Compound	Symmetry	System	Method	Remark	Result	lab value
Li3AgCl4	Cmmm	-	r2SCAN meta-GGA	-	volume 18.3 Å³/atom	-
RbI2	P4/mmm	interstitial H	the study of a defect (r2SCAN+rVV10, against HSE06's band edges)	-	defect's formation energy in mid-gap, under the growth that favours it 1.66 eV	-
orthorhombic potassium beryllium telluride K2Be3Te4	C222, #21	-	r2SCAN+rVV10	-	volume 26.9 Å³/atom	-
tetragonal sodium barium antimonide NaBaSb	P4/nmm, #129	-	HSE06 hybrid DFT	-	calculated band gap 1.00 eV	-
Al12Ga24N36 doped with carbon	-	-	VASP (PBE+U)	-	level above the valence edge 1.136 eV; barrier to hole capture 0.326 eV; log10 of the hole capture coefficient -8.11 cm³/s; luminescence energy 2.42 eV	-
Rb4Au7Sn2	R-3m	(01-15) surface	DFT (PBE)	perhaps lowered by a distortion	surface energy 0.30 J/m2	-
orthorhombic NbPSe (0 1 1)	Immm, #71	-	DFT (PBE)	-	surface energy 0.34 J/m2	-
Mg2Zr	I4/mmm	-	DFT (PBEsol)	-	density 3.57 g/cm³; states at Fermi level 0.83 per eV per atom	-
monoclinic thallium bismuth oxide TlBiO2 (0 1 0)	P2/c, #13	-	HSE06, with the vacuum from r2SCAN+rVV10	-	ionisation energy by HSE06 4.64 eV; electron affinity by HSE06 at the most stable face 3.02 eV	-
monoclinic mercury platinum vanadium oxide HgPtV2O8	C2/m, #12	N dopant on an O site	r2SCAN meta-GGA	-	room-temperature width of the acceptor's emission band 0.48 eV; defect's Huang-Rhys factor 7.3	-
ScAlO3 perovskite	Pnma	compare: mixture	DFT (PBEsol)	-	volume in PBEsol 9.25 Å³ per atom; formation energy in PBEsol -3.359 eV per atom	volume = 9.30 Å³/atom (293 K, diffraction)
triclinic Cd3(OH)6·2H2O	P-1, #2	-	r2SCAN+D4	-	volume 9.4 Å³/atom	-
10 µm, 8 × 10¹⁵ cm⁻³ doped 4H-Al3GaN4 epilayer	-	-	Quantum ESPRESSO (PBE)	-	breakdown voltage 3300 V; peak field at breakdown 4.14 MV/cm; log10 of the tunnelling current at breakdown -4.43 A/cm²; holes' ionisation threshold 4.21 eV	-
orthorhombic actinium aluminum silicide AcAlSi (1 0 0)	Imma, #74	-	r2SCAN meta-GGA	-	surface energy 0.98 J/m2	-
Cs2CaMgCl6	P-3m1	-	HSE06 hybrid DFT	-	calculated least direct gap 6.65 eV	-
rhombohedral sodium lutetium oxide NaLuO2	R-3m, #166	-	r2SCAN meta-GGA	-	formation energy -3.06 eV/atom	-
orthorhombic Pt-Cd compound Pt3Cd	Pmma, #51	-	DFT (PBE)	-	density 17.64 g/cm³; energy above competing phases 19 meV/atom; cohesive energy 4.51 eV/atom; states at Fermi level 0.94 per eV per atom	-
monoclinic lithium thallium chloride LiTlCl4	P2_1/c, #14	-	HSE06 hybrid DFT	-	calculated least direct gap 3.00 eV	-
CaThCu2Si2	P-3m1	-	r2SCAN meta-GGA	-	net magnetic moment 0.00 μB/atom	-
tetragonal protactinium arsenide PaAs2	P4/nmm, #129	-	DFT (PBE)	-	net magnetic moment 0.00 μB/atom	-
NaCl-type SZn	-	-	r2SCAN meta-GGA	-	density 4.99 g/cm³; energy above competing phases 311 meV/atom; cohesive energy 2.88 eV/atom	SZn (phase not stated): density = 4 g/cm³ (pigment), cohesive energy = 145.8 kcal/mol, or 3.161 eV per atom (atomization energy per formula unit)
BaCdO2	Pnma	-	r2SCAN meta-GGA	-	density 6.91 g/cm³; energy above competing phases -41 meV/atom; cohesive energy 4.25 eV/atom	-
trigonal nickel hafnium sulfide NiHf2S6	P-3m1, #164	-	r2SCAN+rVV10	-	net magnetic moment 0.00 μB/atom	-
CuScO2 grown in a hydrogen ambient (10^−1 bar, 1100 °C, anion share 0, Cu share 1) with Ca at a doping level of 10^18 cm⁻³ and given a post-growth anneal at 400 °C	-	-	VASP (PBEsol with hybrid band edges)	hydrogen from H2 or its compound with the anion, whichever gives it the lower chemical potential	log10 of the holes per cm³ 17.75; supersaturation -0.645 eV	-